First-principles data

| Compound | Space group | System | Functional | Remark | Result | experiment |
|---|---|---|---|---|---|---|
| BaZnOSe | Cmcm | - | HSEsol | - | calculated bandgap 2.86 eV | - |
| MgCN2 | R-3m | - | derived from AMSET without the carriers' screening of phonons (r²SCAN's bands fitted to HSE06's, with spin-orbit coupling), and from the phonons' Boltzmann equation (r²SCAN+rVV10) | - | p-type zT_max at 600 K with κ_lat extrapolated from 300 K 0.0254 | - |
| ferroelectric lithium metatantalate | - | - | r²SCAN, on the structure from HSE06, of the electrons alone, at long wavelengths | - | n (r²SCAN) 2.148; r2SCAN birefringence 0.010 | refractive index = 2.176 (trigonal, at 633 nm), size of the birefringence = 0.002 (stoichiometric, negative sign) |
| GaSiO3 | I4_1/a | - | MPB, on r²SCAN with the gap of HSE06 | - | minimum pitch between two waveguides at 532 nm 1644 nm | - |
| Al2Te2Se | Imm2 | - | perturbation theory (r²SCAN) | - | electronic dielectric constant supplied to AMSET 6.4 | - |
| ZnGaPS | R3m | - | derived from AMSET without the carriers' screening of phonons (r²SCAN's bands fitted to HSE06's, with spin-orbit coupling), and from the phonons' Boltzmann equation (r²SCAN+rVV10) | - | p-type zT_max at 600 K with κ_lat extrapolated from 300 K 0.061 | - |
| Sn2Sb2Se5 | Pnma | - | r2SCAN | - | rigidity modulus 10 GPa; Young's modulus 27 GPa | - |
| intermetallic YGa2 | P6/mmm | - | r2SCAN | - | E_f -0.77 eV/atom | formation enthalpy = -204 kJ/mol (give or take 0.024, by direct synthesis calorimetry) |
| strontium oxide SrO3 | Aea2 | (010) surface plane | r2SCAN | - | surface formation energy 0.58 J/m^2 | - |
| intermetallic Mg2Au | P4/mmm | - | r2SCAN | - | lowest principal resistivity ρ_min at 300 K (phonon scattering only) 7.22 micro-ohm cm | - |
| Na2ZnSn3 | Cm | - | r2SCAN | - | imaginary part of the interband dielectric function averaged over 800–2500 nm 21.9; average 700–1350 nm optical absorption per particle volume for a small spherical nanoparticle in water 3.9 μm² per μm³; average 400–700 nm optical absorption per particle volume for a small spherical nanoparticle in water 10.2 μm² per μm³ | - |
| Sc4BSe3 | R-3m | - | r2SCAN | - | rigidity modulus 47 GPa; Young's modulus 117 GPa | - |
| ZnGaAsS | R3m | - | HSE06 | - | calculated Eg^dir 1.98 eV; calculated band gap including spin-orbit coupling 1.87 eV | - |
| ferroelectric lithium metaniobate | R3c | - | r2SCAN | - | E_f -2.80 eV/atom | formation enthalpy = -1338 kJ/mol |
| La2Ag3Zn | Cm | - | r2SCAN | - | phonon-limited resistivity at 300 K along the most conductive direction (r2SCAN) 46.98 micro-ohm cm | - |
| intermetallic TaPt | Pmma | - | r2SCAN | - | B0 263 GPa | - |
| intermetallic SrGa2Al2 (112) surface | I4/mmm | - | r2SCAN | - | vacuum work function 3.77 eV | - |
| Hf | P6/mmm | (20-21) surface | r2SCAN | - | vacuum work function 3.29 eV | Hf (hcp, P63/mmc): work function = 3.9 eV (photoemission) |
| chalcopyrite zinc silicon diarsenide | I-42d | - | HSE06 | - | smallest vertical energy difference, up to 5 eV, between the electron band and the next band near the conduction band edge in HSE06 0.17 eV | - |
| lanthanum magnesium zinc phosphide LaMg2ZnP3 | P6_3/mmc | - | r2SCAN | - | atomic volume 22.7 Å3/atom | - |
| Na2CdTeS | P3m1 | - | phonons at Γ and the response to a field (r²SCAN) | - | AMSET input static dielectric constant ε0 11.1; effective phonon energy for polar optical scattering 24 meV | - |
| Sc4GeSe3 | I4/mmm | - | r2SCAN | - | density 4.95 g/cm3; energy above the lowest-energy combination of other phases -2 meV/atom; atomization energy per atom 5.11 eV/atom; density of states at the Fermi level 0.41 per eV per atom | - |
| intermetallic Sc2CoIn | P4/mmm | - | r2SCAN | - | E_f -0.47 eV/atom | - |
| platinum vanadium oxide PtVO4 | I4_1md | - | Boltzmann equation in r²SCAN+U | - | relative contribution of phonon coherences to the lattice thermal conductivity at 300 K (BTE, r2SCAN+U) 1.77 %; r2SCAN+U BTE mode-averaged phonon linewidth normalized by frequency at 300 K 0.95 % | - |
| Al2GeTe | I-42d | - | DD-r²SCANH with spin-orbit coupling | - | DD-r²SCANH direct–fundamental gap difference Eg,dir − Eg 0.00 eV | - |
| intermetallic SrTl2 (20-23) surface | P6_3/mmc | - | r²SCAN+rVV10 | - | surface formation energy 0.73 J/m^2 | - |
| InSiS3 | P-31m | - | r²SCAN+rVV10 | - | maximum directional lattice thermal conductivity at 300 K from the Boltzmann transport equation with r2SCAN 6.85 W/(m K) | - |
| NaSn4Se8 | P-3m1 | - | r²SCAN+rVV10 | - | rigidity modulus 14 GPa; Young's modulus 36 GPa | - |
| magnesium vanadium oxide Mg4VO5 | C2/m | temperature: 300 | r²SCAN+U | without scattering by spins | r2SCAN+U BTE mean phonon thermal conductivity at 300 K neglecting phonon-isotope scattering 30.30 W/(m K); κph,a (300 K, r2SCAN+U BTE) 27.56 W/(m K); κL along c at 300 K (r2SCAN+U, phonon BTE) 25.73 W/(m K) | - |
| sodalite-type Ca4Al6O12Te (111) surface | - | - | r2SCAN | may be polar | surface formation energy 1.41 J/m^2 | - |
| rock-salt YN | Fm-3m | - | r²SCAN, at 300 K with vibrations | - | mean atomic volume at T = 300 K (r²SCAN, lattice vibrations included) 14.82 Å3/atom | volume = 14.50 Å³/atom (diffraction) |
| lithium osmium fluoride LiOsF6 | R-3 | - | HSE06 | - | calculated bandgap 3.60 eV | - |